Calculated properties

crystal & space group & theory & result & measured \\
\hline
CoFeAlS$_4$ & P4$_1$22 & r²SCAN shifted to the HSE06 gap & refractive index extrapolated to infinite wavelength 2.99; clamped-ion dielectric permittivity ε(∞) 8.92; 589 nm refractive index 3.76; long-wavelength birefringence 0.095; birefringence at 589 nm 0.498; energy at which direct absorption first reaches 1 per micrometre 2.17 eV & - \\
GaTi4N2S & P-6m2 & r2SCAN & 2p-projected electron count per N site in the occupied bands 4.1; barycentre of the filled part of the N 2p band referenced to the Fermi energy -5.70 eV; 3p-projected electron count per S site in the occupied bands 4.6; barycentre of the filled part of the S 3p band referenced to the Fermi energy -5.67 eV & - \\
Sr$_2$SiO$_3$Cl$_2$ & I4/m & r2SCAN & E$_{form}$ -3.13 eV per atom & - \\
Ba$_4$HfAs$_4$ & P4$_2$/nmc & r²SCAN+rVV10 & avg. Bader vol. (Ba) 30.5 Å3; avg. Bader vol. (Hf) 16.1 Å3; avg. Bader vol. (As) 44.2 Å3 & - \\
CoW$_2$Cl$_{10}$ & Cc & r²SCAN+U+rVV10 & first-order pressure coefficient of the electronic gap -64.6 meV/GPa; calculated V(dE_g/dV) 1.05 eV; calculated rate of change of the minimum vertical gap with the natural logarithm of volume 1.14 eV; log-log slope of magnetic moment versus volume 0.02; bulk modulus −V(∂P/∂V) 16.3 GPa & - \\
Fr$_2$SeBr$_4$ & I4/mmm & r²SCAN+rVV10 & m$_e$* (DOS) 3.8 m_0; N$_c$ at 300 K 1.8e+20 cm^-3; energy separation between the two lowest conduction bands 0.64 eV; m$_h$ 15 m_0; hole DOS mass m$_{dh}$ 15 m_0; N$_V$ (300 K) 1.4e+21 cm^-3 & - \\
Na$_2$CdPtO$_4$ & P2/m & r2SCAN & 4d-projected electron count per Cd site in the occupied bands 9.9; occupied Cd 4d band center relative to the valence band maximum -7.28 eV; 5d-projected electron count per Pt site in the occupied bands 7.7; occupied Pt 5d band center relative to the valence band maximum -4.10 eV; 2p-projected electron count per O site in the occupied bands 5.1; occupied O 2p band center relative to the valence band maximum -3.49 eV & - \\
Pd4Zn8In & Pmm2 & r2SCAN & CIE L* 85; a* value 0.00; b* 7; chroma in the CIE L*a*b* colour space 7 & - \\
Na$_2$SeO$_4$ & Cmcm & r²SCAN shifted to the HSE06 gap & refractive index extrapolated to infinite wavelength 1.60; clamped-ion dielectric permittivity ε(∞) 2.56; 589 nm refractive index 1.61; long-wavelength birefringence 0.013; birefringence at 589 nm 0.013; ν$_d$ 55 & Na2SeO4 (Fddd): refractive index 1.52 (powder, at 589 nm, middle principal value, grain immersion) \\
AgN3O4 & Pbca, #61 & r2SCAN & bulk modulus B 22 GPa & - \\
Zr$_2$VPdN & P4/mmm & r2SCAN & 4d-projected electron count per Zr site in the occupied bands 2.8; barycentre of the filled part of the Zr 4d band referenced to the Fermi energy -2.44 eV; 3d-projected electron count per V site in the occupied bands 3.7; barycentre of the filled part of the V 3d band referenced to the Fermi energy -1.66 eV; 4d-projected electron count per Pd site in the occupied bands 9.2; barycentre of the filled part of the Pd 4d band referenced to the Fermi energy -3.50 eV & - \\
PtNiBa2N & P4/mmm, #123 & r2SCAN & λ$_{dip}$ (reflectance) 470 nm; reflectivity at the dip wavelength 41 % & - \\